Calculated properties

Task: estimate the SOGGA11 result for CaIn$_{2}$Mg [Fm$\bar{3}$m].
Answer: bulk elastic modulus 33 GPa

Task: estimate the DFT (r2SCAN) result for K2Li2ZrSe4 [C222].
Answer: harmonic average of the effective mass of holes over crystal directions 0.934 m0 and maximum zone-centre phonon frequency ω$_{max}$ of the modelled cell 434.0 1/cm

Q: What does hybrid DFT (HSE06) give for InPTeZn [R3m]?
A: The calculated band gap E$_{g}$ is 1.2 eV.

Task: estimate the MS-B86bl result for Cu$_{4}$Pt [I4/m].
Answer: mean density of states in a window of roughly ±0.2 eV centred on E$_{F}$ 0.329 states/eV per atom

Q: What does DFT (r2SCAN) give for Ca$_{4}$HgO$_{5}$ [I4/m]?
A: The mean atomic volume is 14 Å³/atom.

Q: What does DFT-LDA give for PdV [Pmma]?
A: The mean density of states in a window of roughly ±0.2 eV centred on E$_{F}$ is 1.172 states/eV per atom and the average v$_{F}$ is 2.833 10⁵ m/s.

Q: What does BEEF-vdW give for TaVB4 [P6/mmm] (2 + 2 superlattice)?
A: The mean atomic volume is 9 Å³/atom.

Task: estimate the hybrid DFT (HSE06) result for Cl$_{6}$GeSr [Fm$\bar{3}$m].
Answer: calculated E$_{g}$^dir 2.997 eV, G$_{VRH}$ 8.47 GPa, Young's modulus E in the Hill approximation 22.76 GPa, second-order elastic constant C$_{11}$ 59.99 GPa, second-order elastic constant C$_{12}$ 6.27 GPa and second-order elastic constant C$_{44}$ 2.88 GPa

Q: What does DFT-LDA give for S$_{4}$SnY$_{2}$ [C2/m]?
A: The mean atomic volume is 25 Å³/atom.

Q: What does SevenNet-l3i5 (machine-learned potential) give for CoO$_{12}$Y$_{6}$ [R$\bar{3}$]?
A: The lowest ω$_{opt}$(Γ) (< 0 if imaginary) is 52.32 1/cm.

Task: estimate the hybrid DFT (HSE06) result for L21 Fe$_{2}$GaMn (remark: not the ground state; doubtful).
Answer: lowest ω$_{opt}$(Γ) (< 0 if imaginary) -127.3 1/cm

Task: estimate the optB88-vdW result for Co$_{2}$Ir$_{2}$Rh [Cmcm] (remark: doubtful: it includes the strain energy of another functional's geometry).
Answer: mixing energy relative to Rh$_{3}$Co$_{2}$ and Ir$_{3}$Co$_{2}$ in the I4/mmm structure -10.01 meV per atom

Q: What does HSE12s give for Nb$_{2}$Pd [Fmmm] (+0.5% biaxial strain in the (100) plane)?
A: The lowest ω$_{opt}$(Γ) (< 0 if imaginary) is 76.42 1/cm.

Q: What does DFT (PBEsol) give for Bi$_{3}$In$_{6}$SeTe$_{2}$ [C2/m]?
A: The mean atomic volume is 29 Å³/atom.

Task: estimate the DFT (PBEsol) result for B$_{2}$Ba$_{3}$O$_{12}$Ti$_{3}$ [P$\bar{6}$2m] (-0.8% biaxial strain in the (0001) plane).
Answer: E$_{strain}$ 1.455 meV per atom and mean in-plane normal stress in the tension-positive convention -2.349 GPa

Task: estimate the DFT (PBEsol) result for GeO$_{8}$PbSi$_{2}$ [Immm].
Answer: calculated band gap E$_{g}$ 1.5 eV

Q: What does DFT-LDA give for full-Heusler Co$_{2}$FeSi (-3.6% uniaxial strain along [001])?
A: The net magnetic moment μ is 1.1 μB/atom.
Measurements on unstrained Co2FeSi (L2_1 Heusler, Fm-3m) find a saturation moment per atom of 1.492 μB (5 K, SQUID magnetometry).

Task: estimate the DFT (PBEsol) result for zincblende AsB (+0.8% uniaxial strain along [110]).
Answer: mean atomic volume 14 Å³/atom
Experimentally, unstrained AsB (F-43m) has a volume of 13.63 Å³/atom (diffraction).

Task: estimate the optPBE-vdW result for Se$_{2}$SnTe$_{2}$Zr [C2/m].
Answer: mean density of states in a window of roughly ±0.4 eV centred on E$_{F}$ 0.228 states/eV per atom

Q: What does DFT (PBEsol) give for Zn2HfO4 [C2/m]?
A: The lowest ω$_{opt}$(Γ) (< 0 if imaginary) is 79.08 1/cm, the mean clamped-ion dielectric constant is 4.203 and the orientationally averaged refractive index in the long-wavelength limit is 2.050.

Task: estimate the hybrid DFT (HSE06) result for Ge$_{2}$PbSi [C2/m] (+1% uniaxial strain along [010]).
Answer: mean atomic volume 26 Å³/atom

Task: estimate the DFT (PBEsol) result for Sr2Ca2Bi2S [I4/mmm] (-3% uniaxial strain along [001]).
Answer: lowest ω$_{opt}$(Γ) (< 0 if imaginary) 41.86 1/cm

Task: estimate the DFT (r2SCAN) result for AsBe$_{2}$PSr [I4mm].
Answer: calculated band gap E$_{g}$ 0.9 eV

Task: estimate the DFT (PBEsol) result for Se$_{5}$Te [C2].
Answer: mean atomic volume 25 Å³/atom

Task: estimate the optB88-vdW result for GaAlN2 [I-42d] (+2.4% biaxial strain in the (100) plane).
Answer: calculated E$_{g}$^dir 2.838 eV

Q: What does rVV10 give for SSe$_{3}$SnZr [P3m1] (at 1.5 GPa) (remark: without LO-TO splitting)?
A: The ω$_{max}$(Γ) is 291 1/cm.

Q: What does DFT (r2SCAN) give for Ag2In3 [P-3m1] (remark: without LO-TO splitting)?
A: The ω$_{max}$(Γ) is 132 1/cm.

Task: estimate the hybrid DFT (HSE06) result for HfSbSr [I4/mmm].
Answer: lowest ω$_{opt}$(Γ) (< 0 if imaginary) 80.84 1/cm

Q: What does RS-DDH give for InN$_{4}$ScY$_{2}$ [Cmmm] (-2% uniaxial strain along [010])?
A: The calculated band gap E$_{g}$ is 1.5 eV.

Task: estimate the DFT (PBEsol) result for Hf$_{2}$Sn [I4/mmm].
Answer: bulk elastic modulus 121 GPa

Q: What does SevenNet-0+D3(BJ) (machine-learned potential) give for In3Al2As2Sb3 [R3m]?
A: The lowest ω$_{opt}$(Γ) (< 0 if imaginary) is 23.28 1/cm.

Q: What does LMBJ give for Si$_{2}$Sn [I$\bar{4}$m2] (+2% biaxial strain in the (001) plane)?
A: The calculated band gap E$_{g}$ is 0.7 eV.